DFT-r2SCAN gives the Y-Pd-Zn-Al compound Y₄PdZn₂Al (space group R3̄m, rhombohedral) a V/N of 22.5 Å³ per atom. DFT-r2SCAN predicts that KAgAcScSe4 (space group P2/m) has an average bond length from K to its 6 closest atoms of 3.267 Å and an average bond length from Ag to its 6 closest atoms of 2.983 Å. SG4 gives lanthanum tin selenide (La₄SnSe₃) (space group I4/mmm, tetragonal) a formation energy of -1.72 eV/atom. DFT-PBEsol predicts that the Ru-Al compound Ru₃Al₅ (space group Amm2, orthorhombic) has a V/N of 14.1 Å³ per atom. SOGGA gives Ca2PdAu (space group Fm-3m) (+0.5% biaxial strain in the (110) plane) a V/N of 21.8 Å³ per atom. rVV10 predicts that platinum sulfide (PtS₂) (space group P6₃mc, hexagonal) (remark: without LO-TO splitting) has a highest Γ-point phonon frequency of 322 cm⁻¹. Measurements on PtS2 (P-3m1) find a highest zone-centre phonon of 343 cm⁻¹ (film, Raman). DFT-r2SCAN predicts that sodium titanium chromium sulfide (Na₂TiCrS₄) (space group P2/m, monoclinic) has a V/N of 18.3 Å³ per atom. AM05 gives the La-Pd-Zn-Al compound LaPdZn₂Al (space group Imm2, orthorhombic) a density of electronic states g(E) within roughly 0.2 eV on either side of the Fermi level of 0.709 states/eV per atom. DFT-PBEsol predicts that Al₄NP₂As (space group Pmm2, orthorhombic) has a transverse wave speed cT in a polycrystalline solid of 4.040 km s⁻¹ and a Debye temperature (elastic) of 513.3 K. r2SCAN+rVV10 predicts that Sc2PdAu (space group P4/mmm) has a density of electronic states g(E) within roughly 0.2 eV on either side of the Fermi level of 0.685 states/eV per atom and a Fermi-surface average of vF of 5.664 10⁵ m/s. DD-RSH-CAM+SOC predicts that Mg6SiO8 (space group Fm-3m) has a computed lowest direct bandgap of 9.145 eV. DFT-PBEsol gives calcium mercury fluoride (Ca₃HgF₈) (space group Pm3̄m, cubic) a directionally averaged hole effective mass (harmonic mean) of 2.293 mₑ, a Hill-averaged shear modulus GH of 34.58 GPa, an E_Hill of 92.07 GPa, a highest Γ-point phonon frequency of the simulation cell of 390.2 cm⁻¹, a ΔH_mix relative to CaF₂ (Fm3̄m) and HgF₂ (Fm3̄m) of 1.885 meV per atom and a polycrystalline Poisson's ratio ν (Hill average) of 0.331.